Computed values

- LuSc2In2N5 [#44]: PBEsol (remark: doubtful) static dielectric constant ε0 46.1
- ordered Zr0.5Ti0.5Se2 [#10], -2% uniaxial strain along [010]: r2SCAN+D3(BJ) average volume per atom 23.4 Å3/atom; vs measured: unstrained Zr0.5Ti0.5Se2 (P2/m): volume = 23.13 Å³/atom (diffraction)
- ScBiSb2Se2Te4 [#6], +0.5% biaxial strain in the (010) plane: r2SCAN+D3(BJ) (remark: without LO-TO splitting) highest Γ-point phonon frequency 232 cm-1
- HfSnO4 [Cmmm], -1.5% biaxial strain in the (100) plane: r²SCAN (remark: doubtful: two programs disagree under PBEsol) d_max from O to its first coordination shell 2.072 Å
- Nb2Mo2V3CrC4 [#107]: AM05 computed bandgap 0.00 eV
- Ba2Hg [#139]: r²SCAN (remark: without LO-TO splitting) highest Γ-point phonon frequency 84 cm-1
- Ti3MoNi2 [#123]: r²SCAN bulk resistivity × MFP, c direction 13.39 10⁻¹⁶ Ω m²
- CaScZn4 [#47], +1% biaxial strain in the (001) plane: vdW-DF2 electronic DOS in a window of about ±0.2 eV centered on the Fermi energy 0.701 states/eV per atom, strain-induced change in total energy 1.162 meV atom⁻¹, average in-plane stress (σxx + σyy)/2 (tensile > 0) 0.929 GPa
- ordered Ta0.25Nb0.75 [#10]: r²SCAN ρ_calc 10.57 g/cm3, average distance from each atom to its closest neighbor 2.848 Å, cell parameter a 2.864 Å, unit-cell edge length b 4.657 Å, length of lattice vector c 5.493 Å, lattice angle β of the conventional cell 99.87 deg
- Ca2RhAgN [#123]: SG4 electronic DOS in a window of about ±0.2 eV centered on the Fermi energy 0.420 states/eV per atom
- VRu2 [Immm]: r²SCAN (remark: without LO-TO splitting) highest Γ-point phonon frequency 236 cm-1
- In2Al2NAs3 [#115]: HSE06 computed bandgap 0.49 eV
- BSi2P [#122], +1.2% uniaxial strain along [100]: PBEsol strain-induced change in total energy 1.174 meV atom⁻¹, uniaxial stress (tension positive) 2.237 GPa
- SiSn [C2/c]: PBEsol average volume per atom 26.5 Å3/atom
- Ti6Rh2Mn3Co [#107]: MACE-MPA-0 (machine-learned potential) bulk modulus K 174 GPa
- BiTeBr (bismuth tellurobromide) [#11]: MACE-MPA-0+D3(BJ) (machine-learned potential) average volume per atom 35.4 Å3/atom
- MgBeSe2 [Cm]: rev-vdW-DF2 (remark: doubtful: it includes the strain energy of another functional's geometry) E_form -1.01 eV atom⁻¹
- HfNb2Rh6Zn3 [#71]: PBEsol ρ_calc 11.19 g/cm3, average distance from each atom to its closest neighbor 2.647 Å, cell parameter a 4.386 Å, unit-cell edge length b 6.057 Å, length of lattice vector c 13.16 Å, mean interatomic distance between hafnium and its 8 nearest neighbouring atoms 2.697 Å
- double perovskite cesium sodium indium chloride: LDA (remark: doubtful: it includes the strain energy of another functional's geometry) E_form -1.85 eV atom⁻¹
- Cs2LiIrO6 [#225]: PBEsol E_form -1.09 eV atom⁻¹
- Rb2BeO2 [#139]: r²SCAN average volume per atom 20.9 Å3/atom
- Hf2Ru [#164]: AM05 (remark: doubtful: it includes the strain energy of another functional's geometry) E_form -0.31 eV atom⁻¹
- CuSc4AlTe8 [P-42m]: HSE06 (remark: without LO-TO splitting) highest Γ-point phonon frequency 312 cm-1
- Ni4N (tetranickel nitride) [#221], +2.4% biaxial strain in the (001) plane, other dimensions held: WC electronic DOS in a window of about ±0.2 eV centered on the Fermi energy 1.733 states/eV per atom, spin polarisation near the Fermi level -50.77 %, largest local magnetic moment (spin contribution) 0.683 μ_B, strain-induced change in total energy 19.39 meV atom⁻¹, average in-plane stress (σxx + σyy)/2 (tensile > 0) 11.10 GPa
- TiMo2Mn [#216], on the lattice of WMo2Mn: HSE06 computed bandgap 0.00 eV
- MgYInCu [#216]: PBEsol electronic DOS in a window of about ±0.2 eV centered on the Fermi energy 0.350 states/eV per atom, average electron speed at the Fermi level 7.441 10⁵ m/s, shear modulus (VRH average) 27.99 GPa, VRH Young's modulus 73.86 GPa, elastic constant C11 89.95 GPa, elastic constant C12 57.24 GPa
- CsRb5Au4I2 [#5]: DD-r2SCANH computed bandgap 4.41 eV
- Ag5Cu [Pmmm]: GAM electronic DOS in a window of about ±0.2 eV centered on the Fermi energy 0.291 states/eV per atom
- ordered PbS0.8Te0.2 [#166]: SOGGA computed bandgap 0.36 eV
- PdSe2 (palladium diselenide) [#14]: r2SCAN+rVV10 lowest optical phonon frequency at Γ (imaginary shown as negative) 77.68 cm-1
- MgRuPdIn [#216], -0.8% biaxial strain in the (111) plane: HSE06 (remark: without LO-TO splitting) highest Γ-point phonon frequency 287 cm-1
- Ga3AlN2P2 [#35]: PET-OMAD-S (machine-learned potential) (remark: without LO-TO splitting) highest Γ-point phonon frequency 549 cm-1